Calculated properties

Q: What does r2SCAN give for BAs doped to 10^18.5 cm⁻³ with beryllium, grown at 900 °C in 10^−3 bar of hydrogen with the anion chemical potential a fraction 0.25 of the way from the anion-poor to the anion-rich limit, and subsequently annealed at 575 °C (remark: an upper limit)?
A: The log10 of the compensating charge per cm³ is 12.

Task: estimate the r2SCAN result for BiCa2TlO6 [R3, No. 146].
Answer: energy of formation -1.90 eV per atom

Task: estimate the HSE06 result for BeSrSi [P6_3/mmc, No. 194].
Answer: calculated band gap 0.00 eV

Task: estimate the r2SCAN result for SrTbAl4 [R-3m].
Answer: energy of formation -0.42 eV per atom

Task: estimate the HSE06 result for InBS3 [Cc, No. 9].
Answer: calculated band gap 2.92 eV

Task: estimate the r2SCAN ΔSCF with a full core hole result for the H3C–Si–Si–OCH3 dimer with one S atom inserted into the dimer bond.
Answer: O 1s shift -0.26 eV, Si 2p shift of the left atom 0.80 eV and Si 2p shift of the right atom 1.29 eV

Task: estimate the r2SCAN result for perovskite MgNaH3.
Answer: energy of formation -0.30 eV per atom
In the lab, it shows a formation enthalpy of -0.301 eV per atom (from hydrogen's equilibrium pressures).

Task: estimate the r2SCAN result for Ga4Na [I4/mmm, No. 139].
Answer: density 5.12 g/cm³, energy above competing phases -33 meV/atom, cohesive energy 2.67 eV/atom and states at Fermi level 0.18 per eV per atom